DFT results

Q: What does DFT-PBE give for InGaS3 (Cm)?
A: The lattice constant a is 16.14 angstrom, the lattice constant b is 3.799 angstrom, the unit-cell parameter c is 7.368 angstrom and the angle between the a and c axes of the conventional cell is 102.1 °.

Q: What does DFT-PBE give for CrSi (#194)?
A: The lattice constant a is 4.149 angstrom, the unit-cell parameter c is 4.656 angstrom, the density is 3.831 g/cm^3, the average nearest-neighbor distance ⟨dNN⟩ is 2.328 angstrom and the smallest interatomic separation is 2.328 angstrom.
Experiment gives CrSi (P213) a density of 5.43 g/cm³ (pycnometry).

Task: estimate the DFT-r2SCAN result for an Al-on-Si substitution (Al_Si) in β-Si3N4 (#176) (on 1 of 12 sublattice sites).
Answer: lattice constant a 7.642 angstrom, unit-cell parameter c 2.917 angstrom, average nearest-neighbor distance at the 4-coordinate dopant site 1.828 angstrom and per-atom volume change ΔV/V0 1.643 %

Q: What does DFT-PBEsol give for Hg substituting for Ga in GaAlO3 (R3c) (1 in 8)?
A: The lattice constant a is 4.939 angstrom, the unit-cell parameter c is 13.27 angstrom, the average nearest-neighbor distance at the 6-coordinate dopant site is 2.243 angstrom and the per-atom volume change ΔV/V0 is 2.555 %.

Task: estimate the PBE+D3(BJ) result for skippenite (Bi2Se2Te) (#166).
Answer: lattice constant a 4.231 angstrom and unit-cell parameter c 28.81 angstrom
As measured, it has a = 4.183, c = 29.137 Å (tetradymite-type).

Q: What does DFT-PBEsol give for Ca2GaSn (#38)?
A: The lattice constant a is 4.316 angstrom, the lattice constant b is 4.538 angstrom, the unit-cell parameter c is 11.28 angstrom, the density is 4.038 g/cm^3, the average nearest-neighbor distance ⟨dNN⟩ is 2.971 angstrom and the smallest interatomic separation is 2.753 angstrom.

Task: estimate the DFT-PBE result for Pb3Se2Te (#71).
Answer: lattice constant a 4.473 angstrom, lattice constant b 6.358 angstrom, unit-cell parameter c 13.44 angstrom, density 7.883 g/cm^3, average nearest-neighbor distance ⟨dNN⟩ 3.118 angstrom and smallest interatomic separation 3.098 angstrom

Q: What does r2SCAN+D3(BJ) give for WMoS3Se (#8)?
A: The lattice constant a is 25.72 angstrom, the lattice constant b is 3.201 angstrom and the unit-cell parameter c is 5.540 angstrom.

Q: What does DFT-PBEsol give for N substituting for O (next to 1 Pt and 2 Ru) in RuPtO4 (Cmmm) (1 in 16)?
A: The lattice constant a is 6.374 angstrom, the lattice constant b is 6.381 angstrom, the unit-cell parameter c is 3.124 angstrom, the average nearest-neighbor distance at the 3-coordinate dopant site is 1.912 angstrom and the per-atom volume change ΔV/V0 is 0.063 %.

Task: estimate the DFT-PBEsol result for LiI (#225).
Answer: lattice constant a 5.902 angstrom, density 4.323 g/cm^3, average nearest-neighbor distance ⟨dNN⟩ 2.951 angstrom and smallest interatomic separation 2.951 angstrom
Experimentally, it has a = 6.01 Å (rock salt) and a density of 4.076 g/cm³ (cubic).

Q: What does PBE+D3(BJ) give for BiTeCl (#186)?
A: The lattice constant a is 4.237 angstrom, the unit-cell parameter c is 12.42 angstrom, the density is 6.399 g/cm^3, the average nearest-neighbor distance ⟨dNN⟩ is 2.988 angstrom and the mean spacing of neighbouring layers is 6.209 angstrom.
In the lab, it shows a = 4.245, c = 12.399 Å (hexagonal layered low-pressure phase, single crystal, single-crystal XRD).

Q: What does DFT-PBEsol give for a Zn-on-Co substitution (Zn_Co) in L11 CoPt (#166) (12.5% Zn doping)?
A: The lattice constant a is 2.675 angstrom, the unit-cell parameter c is 12.76 angstrom, the average nearest-neighbor distance at the 12-coordinate dopant site is 2.662 angstrom and the per-atom volume change ΔV/V0 is 0.883 %.

Q: What does DFT-PBE give for ordered Mg0.5Zn0.5O (#160)?
A: The lattice constant a is 3.268 angstrom, the unit-cell parameter c is 15.89 angstrom, the density is 4.125 g/cm^3, the average nearest-neighbor distance ⟨dNN⟩ is 1.990 angstrom and the smallest interatomic separation is 1.984 angstrom.

Q: What does DFT-PBEsol give for a Fe-on-In substitution (Fe_In) in ordered Al0.25In0.75As (#215) (on 1 of 12 sublattice sites)?
A: The lattice constant a is 5.943 angstrom, the average nearest-neighbor distance at the 4-coordinate dopant site is 2.390 angstrom and the per-atom volume change ΔV/V0 is -1.919 %.

Task: estimate the DFT (LDA) result for Ga6Al12P3SiAs14 (#157).
Answer: lattice constant a 6.827 angstrom and unit-cell parameter c 19.57 angstrom

Q: What does DFT-PBEsol give for an Ag-on-Zn substitution (Ag_Zn) in zinc-blende ZnTe (on 1 of 16 sublattice sites)?
A: The lattice constant a is 6.063 angstrom, the average nearest-neighbor distance at the 4-coordinate dopant site is 2.694 angstrom and the per-atom volume change ΔV/V0 is 0.280 %.

Q: What does DFT (LDA) give for N substituting for O (next to 1 Si) in HfNbSiGeO8 (I-4m2) (4.17% N)?
A: The lattice constant a is 6.531 angstrom, the unit-cell parameter c is 6.059 angstrom, the average distance from the dopant site to its nearest neighbor is 1.670 angstrom and the per-atom volume change ΔV/V0 is -0.198 %.

Q: What does DFT-PBE give for a Ga-on-Si substitution (Ga_Si) (site 3 of 3) in TaSiC2 (#156) (on 1 of 9 sublattice sites)?
A: The lattice constant a is 3.243 angstrom, the unit-cell parameter c is 16.54 angstrom, the average nearest-neighbor distance at the 4-coordinate dopant site is 2.102 angstrom and the per-atom volume change ΔV/V0 is 1.226 %.

Q: What does DFT-PBE give for a two-dimensional crystal of TiSnS2Se2?
A: The lattice constant a is 3.590 angstrom, the lattice constant b is 6.515 angstrom, the average nearest-neighbor distance ⟨dNN⟩ is 2.518 angstrom, the distance between the outermost atomic planes is 3.018 angstrom and the mean interatomic distance between selenium and its 3 nearest neighbouring atoms is 2.681 angstrom.

Task: estimate the DFT-PBE result for ordered Si1.5Ge0.5C (#119).
Answer: lattice constant a 3.274 angstrom and unit-cell parameter c 14.97 angstrom

Q: What does DFT-PBE give for SrTiO3 (#99)?
A: The lattice constant a is 3.933 angstrom, the density is 4.946 g/cm^3, the average nearest-neighbor distance ⟨dNN⟩ is 2.078 angstrom and the mean interatomic distance between strontium and its 12 nearest neighbouring atoms is 2.794 angstrom.
Measurements on SrTiO3 (Pm-3m) find a density of 5.13 g/cm³ (synthetic).

Task: estimate the DFT-r2SCAN result for a Se-on-Sb substitution (Se_Sb) (next to 2 Al and 2 Ga) in Ga3AlP2Sb2 (#8) (on 1 of 8 sublattice sites).
Answer: lattice constant a 15.05 angstrom, lattice constant b 4.112 angstrom, unit-cell parameter c 7.060 angstrom, average nearest-neighbor distance at the 4-coordinate dopant site 2.588 angstrom and per-atom volume change ΔV/V0 -0.881 %

Q: What does DFT-PBEsol give for LaY (#187)?
A: The lattice constant a is 3.616 angstrom, the unit-cell parameter c is 5.812 angstrom, the density is 5.749 g/cm^3, the average nearest-neighbor distance ⟨dNN⟩ is 3.578 angstrom and the smallest interatomic separation is 3.578 angstrom.

Task: estimate the rev-vdW-DF2 result for ordered In0.75Ga0.25Se (#156).
Answer: lattice constant a 3.983 angstrom and unit-cell parameter c 16.74 angstrom